Calculated properties

Crystal, Space group, System, Functional, Result, measured
rutile vanadium dioxide, P4₂/mnm, shear strain of +1.2% between the [110] and [001] directions, SevenNet-0 (machine-learned potential), E(ε) − E(0) 1.228 meV/atom; shear stress σ_s 0.115 GPa, -
HfMoZr₄N₆, Pm, -, r2SCAN+rVV10, density of states within about 0.4 eV of the Fermi energy 0.313 states/eV per atom, -
C8H8BrNSe2, P21, -, rVV10, electron band mass 2.11 mₑ, -
C₁₀H₆O₆, C2/c, 4.5 GPa, r2SCAN+D3(BJ), lattice parameter a 12.11 angstrom; b-axis length 6.334 angstrom; c 9.632 angstrom; mass per unit volume 2.027 g cm⁻³; mean nearest-neighbour distance 1.172 angstrom; shortest O nearest-neighbour distance 1.019 angstrom, "C10H6O6 (C2/c): a = 13.226, b = 6.747, c = 10.358 Å (296 K, X-ray diffraction, on the paper's own axes)"
In₄AsPSb₂, I4̄, -, r2SCAN meta-GGA, atomic volume 30.9 A^3/atom, -
NbRh, P4/mmm, -, r2SCAN meta-GGA, c13 179.4 GPa; c33 390.5 GPa; c44 107.7 GPa; Hill-averaged Poisson ratio 0.346; polycrystalline longitudinal sound velocity 5.774 km s⁻¹; transverse acoustic velocity v_T in polycrystalline form 2.804 km s⁻¹, -
Y₄BiS₃, I4/mmm, -, r2SCAN meta-GGA, bulk modulus B_0 82 GPa, -
KAgMnCl₆, P312, -, MACE-MPA-0 (machine-learned potential), c44 4.44 GPa; Hill-averaged Poisson ratio 0.318; polycrystalline longitudinal sound velocity 2.607 km s⁻¹; transverse acoustic velocity v_T in polycrystalline form 1.345 km s⁻¹; Θ_D (elastic) 144.3 K, -